CdZnO2 [R3m] | r²SCAN | a 3.362 Å | c-axis lattice parameter 34.04 Å
copper molybdate-III, Se(Cu), site fraction 1/4 | r²SCAN (remark: not the ground state) | a 4.651 Å | b lattice parameter 4.918 Å | c-axis lattice parameter 5.984 Å | average distance from the dopant site to its 4 nearest neighbors 1.933 Å | relative change in volume per atom 2.442 %
BGaInP3 [Cm] | HSE06 | a 12.41 Å | b lattice parameter 3.677 Å | c-axis lattice parameter 5.402 Å | calculated density 4.314 g cm⁻³ | average nearest-neighbor distance ⟨dNN⟩ 2.147 Å | β (conventional cell) 115.8 deg
AlPdZr2 [P4/mmm], Ta(Zr), site fraction 1/16 | r²SCAN | a 3.027 Å | c-axis lattice parameter 8.037 Å | average distance from the dopant site to its 12 nearest neighbors 2.920 Å | relative change in volume per atom -0.864 %
BaGaP2O8 [P-3], Sb substituting for P, 1 in 6 | r²SCAN | a 5.023 Å | c-axis lattice parameter 7.510 Å | average distance from the dopant site to its 4 nearest neighbors 1.869 Å | relative change in volume per atom 3.224 %
Fe7Al4Ge6 [Im-3m], Hg substituting for Al, 1 in 8 | PBEsol | a 7.665 Å | average distance from the dopant site to its 12 nearest neighbors 2.761 Å | relative change in volume per atom 1.514 %
CsHgTlCl6 [P312], Ga substituting for Tl, 1 in 6 | r²SCAN | a 6.823 Å | c-axis lattice parameter 7.809 Å | average distance from the dopant site to its 6 nearest neighbors 2.385 Å | relative change in volume per atom -1.342 %
Heusler AlCo2Ti [Fm-3m], Cd(Al), site fraction 1/8 | r²SCAN | a 5.823 Å | average distance from the dopant site to its 8 nearest neighbors 2.602 Å | relative change in volume per atom 1.242 %
Sc3Ga3Al2N8 [C2/m] | r²SCAN | a 9.595 Å | b lattice parameter 4.385 Å | c-axis lattice parameter 8.437 Å
YPdAs2 [C2/m] | r²SCAN | a 5.754 Å | b lattice parameter 5.759 Å | c-axis lattice parameter 9.946 Å
Cd3Se2Te [P31m] | r²SCAN | a 7.688 Å | c-axis lattice parameter 7.255 Å
Al3Ru2 [I4/mmm], In(Ru), site fraction 1/10 | r²SCAN | a 3.104 Å | c-axis lattice parameter 14.46 Å | average distance from the dopant site to its 14 nearest neighbors 2.882 Å | relative change in volume per atom 3.027 %
NiRhScSi3 [C2/m], Sn(Si) (3-fold site), site fraction 1/24 | r²SCAN | a 5.543 Å | b lattice parameter 5.544 Å | c-axis lattice parameter 12.07 Å | average distance from the dopant site to its 3 nearest neighbors 2.458 Å | relative change in volume per atom 1.297 %
PtPd5As [P4/mmm] | r²SCAN | a 3.953 Å | c-axis lattice parameter 7.008 Å
CuAu-ordered CuInS2 [P-4m2], Ru substituting for In, 1 in 8 | r²SCAN | a 3.889 Å | c-axis lattice parameter 5.492 Å | average distance from the dopant site to its 4 nearest neighbors 2.298 Å | relative change in volume per atom -2.142 %
Dy3In5Pd [P-62m] | PBEsol (remark: doubtful) | a 7.481 Å | c-axis lattice parameter 4.415 Å
Cu4Ti [I4/m] | r²SCAN | a 5.815 Å | c-axis lattice parameter 3.643 Å; vs experiment: a = 5.84, c = 3.62 Å (α, D1a, MoNi4 type)
AuNi3Zn2 [P4/mmm] | r²SCAN | a 2.837 Å | c-axis lattice parameter 9.229 Å | calculated density 11.26 g cm⁻³ | average nearest-neighbor distance ⟨dNN⟩ 2.487 Å | shortest interatomic distance 2.444 Å
Mg2NSnY [P4/mmm] | r²SCAN | a 4.413 Å | c-axis lattice parameter 4.746 Å
BCuSSe [Cc], Cl(S), site fraction 1/10 | r²SCAN | a 7.332 Å | b lattice parameter 7.277 Å | c-axis lattice parameter 5.932 Å | average distance from the dopant site to its 2 nearest neighbors 2.161 Å | relative change in volume per atom 1.484 %
LaRhSi2 [C2/c], K substituting for La, 1 in 8 | r²SCAN | a 4.378 Å | b lattice parameter 16.99 Å | c-axis lattice parameter 4.173 Å | average distance from the dopant site to its 15 nearest neighbors 3.326 Å | relative change in volume per atom 0.272 %
In3NAsSb [Imm2], Cd substituting for In (site 1 of 3), 1 in 15 | r²SCAN | a 3.949 Å | b lattice parameter 4.209 Å | c-axis lattice parameter 18.17 Å | average distance from the dopant site to its 2 nearest neighbors 2.299 Å | relative change in volume per atom -0.690 %
Pd2Si2Zr [I4/mmm] | r²SCAN | a 3.933 Å | c-axis lattice parameter 10.21 Å
trigonal selenium, Sb(Se), site fraction 1/27 | r²SCAN+D3(BJ) | a 4.293 Å | c-axis lattice parameter 5.058 Å | average distance from the dopant site to its 2 nearest neighbors 2.619 Å | relative change in volume per atom -1.404 %
alpha-potassium lutetium tungstate | r²SCAN | a 10.63 Å | b lattice parameter 10.25 Å | c-axis lattice parameter 7.480 Å; vs experiment: a = 10.576, b = 10.214, c = 7.487 Å (single crystal, single-crystal X-ray diffraction, on the paper's own axes)
HfMg3N6Ti2 [C2/m] | HSE06 | a 5.305 Å | b lattice parameter 9.194 Å | c-axis lattice parameter 5.322 Å | calculated density 5.847 g cm⁻³ | average nearest-neighbor distance ⟨dNN⟩ 2.117 Å | β (conventional cell) 109.3 deg
TiSnSe4 [P-3m1], Ga substituting for Sn, 1 in 8 | r²SCAN+D3(BJ) | a 3.680 Å | c-axis lattice parameter 24.37 Å | average distance from the dopant site to its 6 nearest neighbors 2.596 Å | relative change in volume per atom -1.562 %
Ca2Ni4CuGe3 [P-4m2] | r²SCAN | a 4.070 Å | c-axis lattice parameter 9.564 Å
Cd8Se3Te5 [P3m1], I substituting for Te (site 1 of 5), 6.67% I | r²SCAN | a 4.554 Å | c-axis lattice parameter 29.59 Å | average distance from the dopant site to its 4 nearest neighbors 3.075 Å | relative change in volume per atom 1.193 %
Hf2ZrC3 [P-1], W substituting for Zr, 1 in 4 | r²SCAN | a 3.273 Å | b lattice parameter 5.667 Å | c-axis lattice parameter 8.657 Å | average distance from the dopant site to its 6 nearest neighbors 2.248 Å | relative change in volume per atom -2.342 %
NbWSe2Te2 [P3m1] | rev-vdW-DF2 | a 3.490 Å | c-axis lattice parameter 27.00 Å
TiS2, Nb substituting for Ti in a sheet, 1 in 12 | PBEsol | a 3.347 Å | z_max − z_min of the atomic positions 2.902 Å | average distance from the dopant site to its 6 nearest neighbors 2.438 Å | relative change in area per atom -0.175 %